Computed values

Calculations on Nb$_2$HfPb$_3$O$_9$ (Cmmm, #65) (+1% uniaxial strain along [010]) with DFT-PBE yield a calculated band gap of 0.00 eV.
With DFT (LDA), we obtain for Sn$_3$MgO$_4$ (P4mm, #99) a calculated band gap of 1.00 eV.
With DFT-r2SCAN, we obtain for SnSi$_{11}$ (P3m1, #156) a ΔE$_f$ of 0.08 eV/atom.
With DFT-PBEsol, we obtain for LiAuRe2O8 (I-4) a calculated band gap of 1.15 eV.
With DFT-PBEsol, we obtain for NbTaLi$_2$O$_6$ (C2, #5) (+1% uniaxial strain along [010]) a longest center-to-vertex distance in the Nb coordination polyhedron of 2.042 Å and a ⟨ε$_⊥$⟩ of -0.095 %.
With PBE+U, we obtain for Fe$_2$PtO$_4$ (Imma, #74) a unit cell dimension a of 6.041 Å, a lattice constant b of 6.321 Å and a lattice parameter c of 8.828 Å.
Calculations on FeTiCl$_6$ (R3, #146) with DFT (LDA) yield a ΔE$_f$ of -1.43 eV/atom.
With LAK, we obtain for MgZnTe2 (P3m1) (+4.5% biaxial strain in the (11-20) plane, other dimensions held) an E(ε) − E(0) of 36.88 meV/atom and a mean in-plane stress σ$_∥$ (positive = tensile) of 3.624 GPa.
With DFT-PBEsol, we obtain for AuTlAs$_2$ (P4/mmm, #123) an average volume per atom of 22.2 A^3/atom.
Calculations on Ge$_4$Sn (C2/m, #12) with DFT-PBEsol yield an average volume per atom of 25.1 A^3/atom.
Calculations on a sheet of MoSe2 with PET-MAD-S 1.6 (machine-learned potential) yield a min. optical phonon freq. at Γ (imag. as negative) of 155.1 cm⁻¹.
In experiments on unstrained AlSb (zincblende, F-43m), the smallest direct gap is 2.3 eV (295 K, critical point E0, electroreflectance). Calculations on AlSb (F-43m) (+1.6% uniaxial strain along [110], other dimensions held) with PBE+D3(BJ) yield a calculated E$_g$ (direct) of 1.354 eV.
With DFT-PBEsol, we obtain for TiSiC$_2$ (R3m, #160) (+1.6% uniaxial strain along [0001], other dimensions held) an average nearest-neighbour interatomic distance of 1.941 Å, a distance from carbon to the closest atom in its first coordination shell of 1.921 Å and a longest center-to-vertex distance in the C coordination polyhedron of 2.097 Å.
With rev-vdW-DF2, we obtain for ZnCdS$_2$ (P3m1, #156) (on the lattice of CdZnSe2) (remark: without LO-TO splitting) a highest optical phonon frequency at Γ of 253 cm⁻¹.
With DFT-r2SCAN, we obtain for β-SnF$_2$ a direction-averaged hole mass m$_h$ (harmonic mean) of 1.530 m0.
Calculations on CrAgSeTe (R3m, #160) (at 8 GPa) with DFT-PBEsol yield a crystallographic density D$_x$ of 7.351 g/cc, an average nearest-neighbour interatomic distance of 2.450 Å, a distance from silver to the closest atom in its first coordination shell of 2.568 Å and a volumetric strain of -21.03 %.
With HSE06@PBE, we obtain for Hf$_2$LaKO$_6$ (Pmm2, #25) a calculated band gap of 5.56 eV.
With LAK, we obtain for Cd$_5$S$_4$Se (R3m, #160) an electron band mass of 0.17 m0.
Experimentally, MoCoBa2O6 (Fm-3m) has an ordered moment of 2 μB (for Co, 4 K, neutron diffraction). Calculations on MoCoBa$_2$O$_6$ (Fm$\bar{3}$m, #225) with WC yield an electronic density of states near the Fermi level (within about 0.2 eV) of 0.452 states/eV per atom, a spin polarization near the Fermi level of -99.79 % and a highest spin magnetic moment among all atomic sites of 2.612 μ_B.
Calculations on In$_5$GaN$_6$ (P3m1, #156) (+1.5% biaxial strain in the (11-20) plane) with GFN1-xTB (tight binding) yield an average volume per atom of 16.8 A^3/atom.
Calculations on V$_2$CO (R$\bar{3}$m, #166) (-1% biaxial strain in the (0001) plane) with DFT-PBE yield a density of states at the Fermi energy of 0.516 states/eV per atom, an avg. Fermi velocity v$_F$ of 4.253 10⁵ m/s and a mean in-plane stress σ$_∥$ (positive = tensile) of -4.927 GPa.
Calculations on a 2D sheet of GeS (on the lattice of GeSe) with DFT (LDA) yield a min. optical phonon freq. at Γ (imag. as negative) of 77.50 cm⁻¹.
Calculations on MoMnP$_2$ (P$\bar{6}$m2, #187) (at 3 GPa) with MACE-MPA-0 (machine-learned potential) yield an average volume per atom of 13.2 A^3/atom.
With r2SCAN0, we obtain for MnHgS$_2$ (Cm, #8) a calculated band gap of 2.69 eV.